DFT results

Within r²SCAN, As1 Ga2 K1 Mn1 [P4/nmm, No. 129] is found to have a magnetic moment of 0.00 μB per atom.

Within r²SCAN, La3 Ni5 Zn4 [Cm, No. 8] is found to have a volume per atom of 16.7 A^3/atom.

Measurements on Cs2MoO4 (Pnma) find a volume of 23.15 Å³/atom (diffraction). Within r²SCANh, alpha-Cs2MoO4 [Pnma, No. 62] is found to have a volume per atom of 23.1 A^3/atom.

O4 Sr1 W1 [I4_1/amd, No. 141] was studied in HSE06, where its computed band-gap energy equals 6.15 eV.

MgCl2·H2O [Pmn21] was studied in rev-vdW-DF2, where its ρ equals 2.02 g/cc.

Ba3 La4 O9 [R3, No. 146] was studied in HSE06, where its computed lowest direct bandgap equals 4.66 eV.

CoThTe3 [Cmcm] was studied in r²SCAN, where its E_form equals -0.83 eV per atom.

Bi1 Pd1 Sn2 [P-3m1, No. 164] was studied in r²SCAN, where its bulk elastic modulus equals 61 GPa.

Within r²SCAN+rVV10, Hg2 In1 Li1 Te4 [I-42m, No. 121] is found to have a volume per atom of 33.6 A^3/atom.

half-Heusler PrPtBi was studied in r²SCAN, where its ρ equals 11.15 g/cc, its energy above the lowest-energy combination of other phases equals -111 meV per atom and its Fermi-level density of states equals 0.01 per eV per atom.

Ag2 Cs2 Se4 Ti1 [P4_2/mcm, No. 132] was studied in PBE, where its computed band-gap energy equals 1.37 eV.

Experiment gives Al1 H3 O3 (gibbsite, P21/c) a highest zone-centre phonon of 3620 cm⁻¹ (powder, infrared spectroscopy). Al1 H3 O3 [R3c, No. 161] was studied in PBEsol, harmonic, where its lowest non-acoustic phonon frequency at Γ using the PBEsol functional (negative values denote imaginary modes) equals 98 1/cm, its ω_max(Γ) (PBEsol, no NAC) equals 3396 1/cm, its lowest cell-doubling zone-boundary phonon frequency from PBEsol (imaginary frequencies given as negative) equals 128 1/cm, its GGA-PBEsol frequency of the leading phonon instability (negative, 0 if absent) equals 0 1/cm, its highest phonon frequency calculated with PBEsol equals 3417 1/cm and its mean vibrational frequency calculated with the PBEsol functional equals 964 1/cm.

Na2 S1 [P6_3/mmc, No. 194] was studied in r²SCAN, where its magnetic moment equals 0.00 μB per atom.

Within r²SCAN, Ag2 F9 Rb2 [Cm, No. 8] (remark: the magnetic order is undecided) is found to have a largest atomic magnetic moment of 0.48 Bohr magnetons, a magnetisation μ0M of 0.05 T and a lowest energy among non-FM spin configurations, referenced to FM of 0.0 meV per magnetic atom.

Cu1 Zr2 [P6_222, No. 180] was studied in r²SCAN, where its ρ equals 7.13 g/cc, its energy above the lowest-energy combination of other phases equals 20 meV per atom, its atomisation energy per atom equals 5.20 eV per atom and its Fermi-level density of states equals 1.08 per eV per atom.

Ruddlesden-Popper Sr3Co2O7 was studied in r²SCAN+U, where its ρ equals 5.52 g/cc, its energy above the lowest-energy combination of other phases equals 45 meV per atom and its Fermi-level density of states equals 0.08 per eV per atom.

B5 Fe1 Ni3 [Cmcm, No. 63] was studied in r²SCAN, where its volume per atom equals 7.8 A^3/atom.

Na3Mg2(CN2)2(N3)3 [C2/m] was studied in r²SCAN+rVV10, where its computed band-gap energy equals 3.47 eV.

N4 Zr3 [R-3, No. 148] was studied in PBE, where its E_form equals -1.31 eV per atom.

Within r²SCAN, Ge2 Re3 Si1 Ti3 [P-62m, No. 189] is found to have an elastic shear modulus of 129 GPa and a tensile modulus of 327 GPa.

Cu3 Mg2 Mn1 [R-3m, No. 166] was studied in r²SCAN, where its largest atomic magnetic moment equals 3.90 Bohr magnetons, its magnetisation μ0M equals 0.00 T, its modulus of the electron spin polarization P(EF) equals 0.0 % and its lowest energy among non-FM spin configurations, referenced to FM equals -68 meV per magnetic atom.

Measurements on Cr2Al (C11, I4/mmm) find a formation enthalpy of -32.7 kJ/mol. C11b Cr2Al [I4/mmm, No. 139] (NSP calculation) was studied in r²SCAN, where its E_form equals 0.04 eV per atom.

Br2 N2 V1 [Immm, No. 71] was studied in HSE06+D3, where its computed lowest direct bandgap equals 2.68 eV and its ρ equals 3.69 g/cc.

Bi1 In1 Te3 [P3m1, No. 156] was studied in r²SCAN+rVV10, where its computed difference between the minimum direct gap and the fundamental band gap of the freestanding monolayer equals 0.20 eV, its depth of the highest occupied state below the vacuum level in an isolated layer equals 5.31 eV, its vacuum-level shift from one side of a freestanding layer to the other equals 0.87 eV, its computed band gap increase from bulk to freestanding monolayer equals 0.17 eV and its net sheet magnetisation of a free-standing layer equals 0 μB per nm².

Within r²SCAN, perovskite YbCrO3 is found to have a computed lowest direct bandgap of 0.26 eV.

F6 H2 Na1 O6 P3 [Pbcn, No. 60] was studied in r²SCAN+rVV10, where its magnetic moment equals 0.00 μB per atom.

Within r²SCAN+rVV10, Cl6 Co1 K2 Na1 [C2/m, No. 12] is found to have a magnetic moment of 0.00 μB per atom.

Within r²SCAN+U, Fe4 Na5 O9 [C2/m, No. 12] is found to have a volume per atom of 10.8 A^3/atom.

Measurements on ZrSiO4 (I41/amd) find a bulk modulus of 230 GPa (zircon, tetragonal, earlier measurement). zircon (ZrSiO4) was studied in r²SCAN+rVV10, where its bulk elastic modulus equals 232 GPa.

Cr2 O1 Rb1 Se2 [P4/mmm, No. 123] was studied in r²SCAN+rVV10, where its ρ equals 5.04 g/cc, its energy above the lowest-energy combination of other phases equals 24 meV per atom, its atomisation energy per atom equals 4.17 eV per atom and its Fermi-level density of states equals 0.43 per eV per atom.

Measurements on MnGa2Se4 (I-4) find a band gap of 2.5 eV (single crystal, 298 K, optical absorption edge). defect chalcopyrite MnGa2Se4 was studied in r²SCAN, where its computed lowest direct bandgap equals 2.07 eV.

F6 Sn1 Tl2 [P-3m1, No. 164] was studied in a fit to the RPA's screening (on r²SCAN's bands), where its inverse range of the dielectric screening equals 1.30 Å⁻¹.